| formula | symmetry | case | theory | remark | computed band gap [eV] | expt. |
|---|---|---|---|---|---|---|
| YHfCu4 | P4/mmm | - | HSE06 | - | 0.0 | - |
| (100)-oriented Hf2ZrN surface | Cmmm | 4.8 Å film | r2SCAN+SOC | - | 0.0 | - |
| CsBH4 | F-43m | - | r2SCAN+rVV10 | - | 5.9 | - |
| SrCa4O5 | C2/m | (010) surface, 3.4 Å film | HISS | - | 3.9 | - |
| (100)-oriented SrBe2N2 surface | I4/mcm | 11.2 Å film | r2SCAN+rVV10 | - | 2.1 | - |
| (001)-oriented anticotunnite dimagnesium silicide surface | - | 4.0 Å film | LDA | - | 0.0 | bulk Mg2Si (Fm-3m): band gap 0.77 eV (extrapolated to 0 K) |
| InGaSe3 | Cmc21 | nanosheet, 2 layers | rVV10 | - | 0.8 | - |
| Rb3KIn4Sb4H4 | R3m | - | r2SCAN | - | 1.1 | - |
| Nb2Rh | I4/mcm | (101) surface, 8.0 Å film | HSE06 | - | 0.0 | - |
| Bi3SbSe8 | P1 | - | r2SCAN+D3(BJ) | - | 0.8 | - |
| (010)-oriented TiGa2F8 surface | C2/m | 3.4 Å film | HSE06 | - | 3.8 | - |
| Ga6As3P2Sb | Cm | - | PBE0 | - | 1.5 | - |
| Sr3PbZr4Se12 | Pm | - | TASK | - | 1.1 | - |
| YInI6 | C2 | nanosheet, 3 layers | HSE06+D3 | - | 2.7 | - |
| In2Ga2Se5Te | Cm | nanosheet, 2 layers | HISS | - | 0.5 | - |
| HfTiNi2 | R-3m | (11-20) surface, 8.3 Å film | HSEsol | - | 0.0 | - |
| InSiTe3 | P-31m | - | evGW0@r2SCAN | - | 1.1 | - |
| PtPdCu2 | Fm-3m | - | MGGAC | - | 0.0 | - |
| HfTe2Cl2 | C2/m | - | PBEsol | - | 0.0 | - |
| Sn2SSe | Pmc21 | nanosheet, 4 layers | HSE06@PBE | - | 1.0 | - |
| CaAl4 | I4/mmm | (100) surface, 6.4 Å film | HSE06 | - | 0.0 | - |
| AgCd2AlS4 | I-42m | - | LDA | - | 1.2 | - |
| (100)-oriented Ga2BN2P surface | Imm2 | 6.4 Å film | HSE06 | - | 2.7 | - |
| (001)-oriented K2IrCl2Br4 surface | C2/m | 11.7 Å film | HSE06 | doubtful | 1.0 | - |